Computed values

With DFT (PBE), we obtain for KCO₂ (Pbam) (+3% [010]/[001] shear strain) an effective mass of electrons of 1.48 mₑ.
With DFT (PBEsol), we obtain for Ba₃BPO₃ (P6₃/mmc) (under biaxial strain of -1% in the (0001) plane) a strain along the (0001) plane normal of 0.902 %.
Calculations on SiSn (Fm-3m) with DFT (PBEsol) yield a ρ_calc of 5.614 g/cm^3, a mean nearest-neighbor separation of 2.790 Å, a unit-cell parameter a of 5.579 Å and a closest interatomic contact involving tin of 2.790 Å.
Calculations on ZrGe₂Si₃N₈ (C2) with DFT (PBEsol) yield a mean distance between the zirconium site and the 4 closest atoms of 2.020 Å.
Calculations on EuFe₂Co₂Ge₂ (Pnnm) with PBE+U yield an average volume per atom of 15 A^3/atom.
Calculations on Sb₂SSeI₂ (Pmn2₁) (under biaxial strain of -2% in the (001) plane) with PBEsol+D3(BJ) yield a reciprocal of the direction-averaged inverse hole effective mass of 0.953 mₑ.
With PET-OMAD-S (machine-learned potential), we obtain for LiGa₂ (Fm3̄m) an average volume per atom of 17 A^3/atom.
With HSE06 hybrid DFT, we obtain for Ga₄PAs₂Sb (Pmm2) a theoretical band gap Eg of 1.0 eV.
Calculations on Cd₂Zn₃S₄Se (R3m) (under biaxial strain of -2.4% in the (0001) plane) with Stillinger-Weber (force field) yield a strain energy of 11.48 meV per atom and a mean in-plane stress (negative in compression) of -3.440 GPa.
Calculations on Y₁₀NiIn₃ (P6₃/mmc) with DFT (PBE) yield a unit-cell parameter a of 9.806 Å and a cell length c of 9.642 Å.
With r2SCAN meta-GGA, we obtain for Cd₄SSeTe₂ (Pm) a mean first-shell distance at the Cd site of 3.102 Å.
With DFT (PBEsol), we obtain for InBAs₂ (R3m) a ρ_calc of 5.602 g/cm^3, a mean nearest-neighbor separation of 2.224 Å, a unit-cell parameter a of 3.798 Å, a cell length c of 19.61 Å and a mean first-shell distance at the As site of 2.219 Å.
Calculations on BaSr2P2O8 (R-3m) (+4.5% biaxial strain in the (0001) plane) with RPBE yield a reciprocal of the direction-averaged inverse hole effective mass of 2.362 mₑ.
Calculations on ZrTaNb2N4 (P4/mmm) with DFT (PBEsol) yield an average volume per atom of 11 A^3/atom.
Calculations on SnGe9Si6 (P3m1) (+1% uniaxial strain along [0001]) with DFT (PBE) yield an average volume per atom of 23 A^3/atom.
Calculations on wurtzite AlP (P6₃mc) (under biaxial strain of -1% in the (0001) plane) with r2SCAN meta-GGA (remark: without LO-TO splitting) yield an ω_max(Γ) of 449 1/cm.
Calculations on a two-dimensional crystal of TaWSe₄ (uniaxial strain of +1.2% parallel to the shortest primitive vector) with MACE-MPA-0 (machine-learned potential) yield a strain energy of 1.155 meV per atom and a uniaxial stress as force per unit width (positive for tension) of 0.933 N/m.
Calculations on MgAl₂O₄ (Imma) with MACE-MPA-0 (machine-learned potential) yield a formation energy per atom of -3.1 eV atom⁻¹. When MgAl2O4 (Fd-3m) is measured, the formation enthalpy is -2299.1 kJ/mol (298.15 K, oxide melt solution calorimetry).
With DFT (PBEsol), we obtain for tetragonal PbTiO₃ (P4mm) an elastic stiffness coefficient c33 of 51.28 GPa, an elastic stiffness coefficient c44 of 55.56 GPa, a Voigt-Reuss-Hill Poisson ratio ν_VRH of 0.261, a longitudinal wave velocity of the polycrystalline aggregate of 4.213 km/s, an aggregate shear-wave velocity VS of 2.394 km/s and a ΘD (elastic) of 340.3 K. As measured, it has a C33 of 60 GPa (single crystal, Brillouin scattering), a C44 of 69 GPa (tetragonal), a Poisson's ratio of 0.2 (tetragonal perovskite) and a Debye temperature of 337 K (polycrystal, calorimetric, specific heat).
With revTPSS, we obtain for WMoN₂ (Pmm2) (+1% [100] uniaxial strain) (remark: doubtful: the average over energy may be far from the value at the Fermi level itself, and can even change the other way) a density of states within about 0.2 eV of the Fermi energy of 0.530 states/eV per atom.
Calculations on SbB₃O₆ (C2) with SevenNet-l3i5 (machine-learned potential) yield an average volume per atom of 12 A^3/atom.
With DFT (PBEsol), we obtain for Hf2Zr3O10 (R-3m) (+2% biaxial strain in the (0001) plane) a strain along the (0001) plane normal of -2.324 %.
Calculations on 2H-SiGe with DFT-LDA yield an average volume per atom of 21 A^3/atom.
Calculations on KScZr₂O₆ (Amm2) with DFT-LDA yield a theoretical lowest direct bandgap of 3.628 eV.